Task: estimate the PBEsol, Reuss's bound at 300 K result for spinel Ga2ZnO4.
Answer: Reuss bulk modulus at 300 K by PBEsol 179.6 GPa
In experiments on it, the bulk modulus is 233 GPa (spinel).

Q: What does PBEsol, Reuss's bound at 300 K give for zircon (ZrSiO4)?
A: The Reuss bulk modulus at 300 K by PBEsol is 211.4 GPa.
When it is measured, the bulk modulus is 234 GPa (zircon, single crystal, 298 K, assumed K' of 4; data considered anomalous, high-pressure X-ray diffraction).

Task: estimate the PBEsol, Reuss's bound at 300 K result for B3 MgTe.
Answer: Reuss bulk modulus at 300 K by PBEsol 35.5 GPa

Q: What does PBEsol, Reuss's bound at 300 K give for beta-Ga2O3?
A: The Reuss bulk modulus at 300 K by PBEsol is 163.4 GPa.
In the lab, it shows a bulk modulus of 202 GPa (β).

Q: What does PBEsol, Reuss's bound at 300 K give for trirutile Cr2TeO6?
A: The Reuss bulk modulus at 300 K by PBEsol is 205.3 GPa.

Q: What does PBEsol, Reuss's bound at 300 K give for CaGeSe2 (Pm, No. 6)?
A: The Reuss bulk modulus at 300 K by PBEsol is 41.3 GPa.

Task: estimate the PBEsol, Reuss's bound at 300 K result for coesite (SiO2).
Answer: Reuss bulk modulus at 300 K by PBEsol 92.1 GPa
Measurements on it find a bulk modulus of 94 GPa (polycrystal).